We ran Tersoff (force field) on rhombohedral SiGe [#166] ((0001)-plane biaxial strain: +1%) and found that its lowest zone-center optical phonon frequency (negative if imaginary) is 123.1 cm^-1.
When orthorhombic Hg2TeS [#46] is calculated with DFT (PBEsol), the formation energy is 0.1 eV per atom.
When orthorhombic YSc2In2N5 [#44] (under uniaxial strain of +1% in the [100] direction) is calculated with SevenNet-l3i5 (machine-learned potential), the volume per atom is 13 Å³ per atom.
We ran DFT (PBEsol) on NbNiAl2 [I-4m2] and found that its volume per atom is 14 Å³ per atom.
When a 2D form of NbSe2 (uniaxial ΔL/L_0 = +1.5% along the in-plane direction orthogonal to a shortest lattice vector) is calculated with GFN1-xTB (tight binding), the N(E) within ~0.2 eV of E_F is 1.160 states/eV per atom, the energy relative to the unstrained structure is -21.25 meV atom⁻¹ and the uniaxial stress as force per unit width (positive for tension) is -1.099 N/m.
We ran PET-OMat-S (machine-learned potential) on rhombohedral Ga2CS [#160] and found that its lowest zone-center optical phonon frequency (negative if imaginary) is 97.18 cm^-1.
When orthorhombic Hf3Ta5N8 [#25] is calculated with PET-OMat-S (machine-learned potential), the bulk modulus is 318 GPa.
When monoclinic Ge3Bi2Se3Te3 [#12] is calculated with SevenNet-l3i5 (machine-learned potential), the Voigt–Reuss–Hill shear modulus is 19.37 GPa, the Hill Young's modulus E_H is 50.46 GPa, the ν_VRH is 0.303, the speed of sound (longitudinal, polycrystalline) is 3.239 km s⁻¹, the transverse sound velocity v_t of the polycrystalline aggregate is 1.722 km s⁻¹ and the θ_D from elastic constants is 186.4 K.
When zinc-blende CdS [#216] ((111)-plane biaxial strain: -3%) is calculated with SevenNet-l3i5 (machine-learned potential), the volume per atom is 25 Å³ per atom. In the lab, unstrained CdS (F-43m) shows a volume of 24.81 Å³/atom (diffraction).
We ran WC on orthorhombic VWN2 [#25] ((001)-plane biaxial strain: +1.6%) and found that its N(E) within ~0.2 eV of E_F is 0.481 states/eV per atom.
We ran DFT (PBEsol) on orthorhombic Na2SnO3 [#63] and found that its formation energy is -1.7 eV per atom. Experimentally, Na2SnO3 (phase not stated) has a formation enthalpy of -276 kcal/mol, or -1.99 eV/atom (298 K).
We ran r2SCAN meta-GGA on orthorhombic K2SbNbO6 [#25] ((100)-plane biaxial strain: -2%) and found that its conduction-band effective mass is 0.27 m₀.
We ran WC on Cu2S [Pn-3m] and found that its volume per atom is 20 Å³ per atom. Experiment gives Cu2S (P43212) a volume of 15.02 Å³/atom (diffraction).
When Pt4S3Se3Te2 [Pm] (+1.6% uniaxial strain along [010]) is calculated with DFT (PBE), the N(E) within ~0.4 eV of E_F is 0.234 states/eV per atom.
We ran HSE06 hybrid DFT on trigonal YF3 [#164] and found that its calculated electronic band gap is 9.9 eV.
We ran DFT-LDA on rhombohedral Hf4ZrCN4 [#160] ((0001)-plane biaxial strain: -1%) and found that its N(E) within ~0.2 eV of E_F is 0.302 states/eV per atom.